DFT results

[GW (G0W0 from PBE)] yttrium orthotantalate (YTaO₄) (No. 115): theoretical smallest direct gap = 4.040 eV; vs measured: YTaO4 (C2/c): band gap = 5.0 eV (transmittance)
[PBEsol] Fe9PtNi2 (P4/mmm): theoretical band gap = 0.00 eV
[r2SCAN] VWGe₂Si₂ (No. 123), biaxially strained by -1% in the (001) plane: strain normal to the (001) plane = 0.433 %
[PBEsol] cadmium magnesium oxide (CdMgO₂) (No. 166): shear modulus (Hill average) = 70.32 GPa, Young's modulus (Hill average) = 182.2 GPa, Poisson's ratio (Hill average) = 0.295, longitudinal speed of sound in a polycrystal = 6.209 km/s, transverse speed of sound in a polycrystal = 3.345 km/s, elastic Debye temperature = 497.7 K
[PET-OMAD-S (machine-learned potential)] tantalum vanadium nitride (TaVN₂) (No. 187), biaxially strained by -2% in the (0001) plane: energy relative to the unstrained cell = 17.00 meV/atom, mean in-plane stress, positive in tension = -14.67 GPa
[PBEsol] AlNbO4 (P-4m2) (remark: doubtful): hole mass (harmonic mean over directions) = 1.034 m_e
[PBEsol] NaNbS2 (P63/mmc): shear modulus (Hill average) = 53.32 GPa, Young's modulus (Hill average) = 131.9 GPa, elastic constant C11 = 173.7 GPa, elastic constant C12 = 53.21 GPa, elastic constant C13 = 39.50 GPa
[PBE] BiSb₃Se₂Te₄, 2D sheet, uniaxially strained by +1% along a shortest lattice vector: ionization energy = 5.07 eV
[PBE+D3(BJ)] rhenium molybdenum sulfide (ReMo₃S₈) (No. 44): density = 5.896 g/cm³, mean distance to the nearest neighbour = 2.392 Å, lattice constant a = 3.133 Å, lattice constant b = 24.10 Å, lattice constant c = 5.451 Å, mean distance from the Re site to its 6 nearest neighbours = 2.393 Å
[LDA] lithium zinc phosphide (LiZnP) (No. 216), uniaxial strain ε = +0.5% along [001]: volume = 14.8 Å³ per atom; vs measured: unstrained LiZnP (F-43m): volume = 16.08 Å³/atom (diffraction)
[PBEsol] intermetallic Al₂Ru (No. 225): density = 5.224 g/cm³, mean distance to the nearest neighbour = 2.520 Å, lattice constant a = 5.820 Å, mean distance from the Ru site to its 8 nearest neighbours = 2.520 Å; vs measured: Al2Ru (Fddd): density = 6.206 g/cm³ (X-ray)
[PBE] RuNbO4 (Cmmm), +4.5% shear strain between [100] and [001]: magnetic moment = 0.17 μB per atom
[r2SCAN] In₄AlAs₂Sb₃ (No. 160): formation energy = -0.28 eV per atom
[r2SCAN] trigonal elemental selenium (remark: doubtful: it relaxed to a cell whose proportions differ from the given one's by over 8%): volume = 29.0 Å³ per atom; vs measured: volume = 27.26 Å³/atom (diffraction)
[B3LYP] SiGe (No. 11), biaxially strained by +2.4% in the (001) plane: theoretical smallest direct gap = 1.754 eV
[PBE] Re4S2SeTe5 (Pm): theoretical band gap = 0.00 eV
[PBEsol] Mg2SnTe3 (Immm): lowest optical phonon at the zone centre (negative if imaginary) = 54.84 cm⁻¹
[GW (G0W0 from PBE)] disilicon dinitride oxide (Si₂N₂O) (No. 36), uniaxial strain ε = -1% along [100]: theoretical band gap = 7.04 eV
[r2SCAN] CdMg2CuO4 (Pm): density of states within about 0.2 eV of the Fermi level = 0.246 states/eV per atom, spin polarisation near the Fermi level = -99.99 %, largest spin moment on one atom = 0.646 μB
[PBEsol] cesium gold sulfide (Cs₄Au₆S₅) (No. 157): theoretical band gap = 2.23 eV
[r2SCAN] tantalum niobium nitride (Ta₂NbN₃) (No. 143), uniaxial strain ε = -2.4% along [112̄0]: volume = 11.3 Å³ per atom
[r2SCAN+D3(BJ)] 1T-platinum(IV) selenide (No. 164), biaxially strained by +3% in the (0001) plane (remark: without LO-TO splitting): highest zone-center phonon = 219 cm⁻¹
[PBE+D3(BJ)] SbVSe₄ (No. 194): lattice constant a = 3.536 Å, lattice constant c = 24.44 Å, density = 6.132 g/cm³, mean distance to the nearest neighbour = 2.655 Å, shortest distance from V to its first shell of neighbours = 2.519 Å, longest distance from V to its first shell of neighbours = 2.519 Å
[PBE+D3(BJ)] W₂Mo₂S₅Se₃ (No. 8), [001], [010] shear strain component = +6.75%: electron effective mass = 0.59 electron masses
[PBEsol] intermetallic CoAgAl₂ (No. 123), nonmagnetic calculation: density of states within about 0.4 eV of the Fermi level = 0.471 states/eV per atom, energy relative to the ferromagnetic start = 19.31 meV per Co atom
[MACE-MPA-0 (machine-learned potential)] tetragonal strontium tin oxide, at p = 7.5 GPa: volume = 13.1 Å³ per atom; vs measured: SrSnO3 (Pnma) at ambient pressure: volume = 13.07 Å³/atom (diffraction)
[PBE] intermetallic Rb₂CoBi₂ (No. 63): magnetic moment = 0.24 μB per atom
[PET-OMAD-S+D3(BJ) (machine-learned potential)] Ga2AlAs3 (P3m1): lowest optical phonon at the zone centre (negative if imaginary) = 50.45 cm⁻¹
[SevenNet-l3i5 (machine-learned potential)] intermetallic PdFePtNi (No. 47): lowest optical phonon at the zone centre (negative if imaginary) = 64.68 cm⁻¹
[PBE] scandium thallium selenide (ScTlSe₂) (No. 166), uniaxial strain ε = -3.6% along [0001] (remark: without LO-TO splitting): highest zone-center phonon = 251 cm⁻¹
[PBEsol] intermetallic Co₂Pd₂Mn (No. 160), biaxially strained by +1.2% in the (0001) plane (remark: doubtful): magnetic moment = 1.52 μB per atom
[HSE06] wurtzite cadmium monosulfide: theoretical smallest direct gap = 2.137 eV; vs measured: band gap = 2.4 eV (295 K)